elemental tin in Immm, No. 71, under 1 GPa pressure by MS2 → density of states within about 0.4 eV of the Fermi level 0.498 states/eV per atom
La2NiTiO6 in P4/mmm by SevenNet-l3i5 (machine-learned potential) → lowest optical phonon at the zone centre (negative if imaginary) -102.6 cm⁻¹
HfSnS4 in Imma by LAK → calculated smallest direct gap 1.081 eV
Ba₂ZrSnO₆ in Fm3̄m, No. 225 by DFT (PBEsol) → shear modulus (Hill average) 94.91 GPa, Young's modulus (Hill average) 237.5 GPa, elastic constant C11 299.4 GPa, elastic constant C12 88.98 GPa, elastic constant C44 88.61 GPa
geikielite (MgTiO3) in R-3, -2% uniaxial strain along [11-20] by DFT (PBE) (remark: doubtful: the k-points may have missed a band edge, or a crossing of bands) → mean electron effective mass 3.32 electron masses
wurtzite boron monophosphide by r2SCAN meta-GGA → volume 11.7 Å³ per atom [expt.: BP (F-43m): volume 11.77 Å³/atom (diffraction)]
HfTa₃Si₈ in Amm2, No. 38 by PET-OMAD-S (machine-learned potential) → shear modulus (Hill average) 71.96 GPa, Young's modulus (Hill average) 187.3 GPa, Poisson's ratio (Hill average) 0.301, longitudinal speed of sound in a polycrystal 5.366 km/s, transverse speed of sound in a polycrystal 2.862 km/s, elastic Debye temperature 386.8 K
rock-salt CsF in Fm-3m, at 2 GPa by WC → calculated smallest direct gap 5.642 eV
Sc2GaAlO6 in R3 by MACE-MPA-0+D3(BJ) (machine-learned potential) → bulk modulus 183 GPa
cadmium orthosilicate in Pbam, No. 55 by DFT (PBEsol) → volume 10.8 Å³ per atom
MgZn4O5 in P63mc by MACE-MPA-0 (machine-learned potential) → shear modulus (Hill average) 41.46 GPa, Young's modulus (Hill average) 112.4 GPa, energy relative to the P3m1 order with 20% unlike pairs 0.436 meV/atom, Poisson's ratio (Hill average) 0.355, longitudinal speed of sound in a polycrystal 6.125 km/s, transverse speed of sound in a polycrystal 2.905 km/s
hexagonal germanium(IV) oxide by DFT (PBE) → lowest optical phonon at the zone centre (negative if imaginary) 111.5 cm⁻¹, mean electronic relative permittivity 3.125, long-wavelength refractive index (mean over directions) 1.768, birefringence (extraordinary less ordinary index) 0.030 [expt.: refractive index 1.735 (quartz), size of the birefringence 0.04 (hexagonal); GeO2 (P42/mnm): electronic permittivity 4.4 (along c)]
zinc germanium dinitride in R3m, No. 160, (0001) in-plane biaxial strain of -0.8% by DFT-LDA → strain normal to the (0001) plane 0.446 %
HfMoN₂ in Pmmn, No. 59, using the HfZrN₂ cell parameters by DFT (PBEsol) → calculated band gap 0.00 eV
HfSiN₂O in Cm, No. 8 by DFT (PBEsol) → volume 14.2 Å³ per atom
Cs2PbSnCl6 in P4/m, -2% uniaxial strain along [110] by HSE06@PBE → calculated smallest direct gap 1.904 eV
ScAlN2 in Pna21, -1.5% biaxial strain in the (100) plane by DFT-LDA → hole mass (harmonic mean over directions) 0.707 m_e
Bi₂Te₂Se in R3̄m, No. 166, (0001) biaxial strain, ε∥ = -3%, ε⊥ = 0 by PBE+D3(BJ) → mean distance to the nearest neighbour 3.021 Å, shortest distance from Te to its first shell of neighbours 3.017 Å, longest distance from Te to its first shell of neighbours 3.017 Å
Cd4HgZnS6 in Cm, at 4 GPa by DFT-LDA → hole mass (harmonic mean over directions) 0.216 m_e
MgZn₅O₆ in Cm, No. 8 by rigid-ion Morse (force field) → bulk modulus 145 GPa
Li3AlH6 in R-3, +2% uniaxial strain along [0001] by DFT (PBEsol) → volume 8.6 Å³ per atom [expt.: unstrained Li3AlH6 (R-3): volume 8.94 Å³/atom (diffraction)]
PbFI, 2D slab, under an in-plane biaxial strain of -0.75% by vdW-DF-cx → lowest optical phonon at the zone centre (negative if imaginary) 40.92 cm⁻¹
MoO3, sheet by DFT (PBE) → ionization potential 8.48 eV
rutile VO2 in P42/mnm, no spin by WC → volume 9.6 Å³ per atom [expt.: VO2 (P42/mnm): volume 9.77 Å³/atom (diffraction)]
MgNiGa₄ in I4/mcm, No. 140 by DFT (PBE) → formation energy -0.19 eV per atom
GeSnSe4, sheet by DFT-LDA (remark: doubtful: the gap is so narrow that the bands may be inverted) → mean electron effective mass 0.40 electron masses
ZrTaGe₂ in Pmmm, No. 47 by DFT (PBE) (remark: doubtful: the average over energy may be far from the value at the Fermi level itself, and can even change the other way) → density of states within about 0.2 eV of the Fermi level 0.517 states/eV per atom
Li2NbSbO6 in R3 by DFT (PBE) (remark: doubtful) → mean electron effective mass 0.78 electron masses
lithium hexafluoromanganate(IV) in P3̄1c, No. 163, uniaxially strained by +3% along [0001] by DFT (PBE) → mean transverse strain -0.451 %
thortveitite-type magnesium diarsenate, (001) in-plane biaxial strain of +2% by DFT (PBEsol) → volume 12.3 Å³ per atom [expt.: unstrained Mg2As2O7 (C2/m): volume 11.77 Å³/atom (diffraction)]
zinc monoselenide, uniaxially strained by +1% along [111] by DFT (PBEsol) → lattice constant a 5.648 Å, density 5.323 g/cm³, mean distance to the nearest neighbour 2.444 Å, shortest distance from Se to its first shell of neighbours 2.444 Å, longest distance from Se to its first shell of neighbours 2.452 Å, mean transverse strain -0.244 % [expt.: unstrained ZnSe (F-43m): a = 5.669 Å (300 K), density 5.26 g/cm³ (theoretical density)]
cesium strontium iodide in P1, No. 1 by revPBE+D3(BJ) (remark: doubtful) → hole mass (harmonic mean over directions) 1.611 m_e